DFT results

Formula & Symmetry & Case & experimental value & Method & Remark & Result \\
\hline
InCdTlCl6 & No. 149 & - & - & TASK & - & calculated smallest direct gap 4.865 eV \\
Ba3AlO & Pm-3m & - & - & PET-OMAD-S (machine-learned potential) & - & bulk modulus K 34 GPa \\
NbLaBa2O6 & No. 12 & +1% [100] uniaxial strain & unstrained NbLaBa2O6 (C2/m): volume 15.61 Å³/atom (300 K, diffraction) & PET-MAD-S 1.6 (machine-learned potential) & - & volume 16.2 Å^3/atom \\
GeSi3 & Cm & - & Si0.75Ge0.25 (diamond-type random alloy, Fd-3m): highest zone-centre phonon 502 cm⁻¹ (film, 300 K, Raman scattering) & GFN1-xTB (tight binding) & without LO-TO splitting & highest Γ-point phonon frequency 438 cm-1 \\
NiMg & No. 123 & - & - & PBEsol+DMFT & - & largest long-lived d-shell local moment in the paramagnetic state 0.071 Bohr magnetons; maximum short-time (τ = 0) d-shell moment 0.858 Bohr magnetons; QP mass enhancement 1.255 \\
Sn2P2TeSe & No. 44 & - & - & HSE06 & - & calculated band-gap energy 0.00 eV \\
ZnHf2N & No. 194 & - & - & PBEsol & - & enthalpy of formation -1.03 eV atom⁻¹ \\
Pd3NbMg2 & No. 123 & (100) plane strained biaxially by +2%, remaining dimensions unchanged & - & MACE-MPA-0 (machine-learned potential) & - & strain-induced change in total energy 10.34 meV atom⁻¹; average in-plane stress (tensile positive) 4.857 GPa \\
PtPd5Zr2Sc4 & No. 12 & - & - & PBEsol & - & density of states N(E) averaged over approximately EF ± 0.4 eV 0.586 states/eV per atom; polycrystalline shear modulus in the Voigt-Reuss-Hill approximation 39.96 GPa; VRH Young's modulus 108.8 GPa; largest normal-mode wavenumber at the simulation cell's Brillouin-zone center 232.0 cm-1; polycrystalline Poisson's ratio ν (Hill average) 0.361; polycrystalline longitudinal sound velocity 4.731 km/s \\
Ga3In2As4Sb & Cm & - & - & HISS & - & calculated smallest direct gap 1.112 eV; direction-averaged hole mass mh (harmonic mean) 0.129 m_0 \\
NiLaGe3 & No. 107 & - & - & HSE06 & - & density of states N(E) averaged over approximately EF ± 0.2 eV 0.180 states/eV per atom \\
GaN & - & - & band gap 3.4 eV (wurtzite, optical) & SOGGA11 & - & calculated smallest direct gap 2.084 eV \\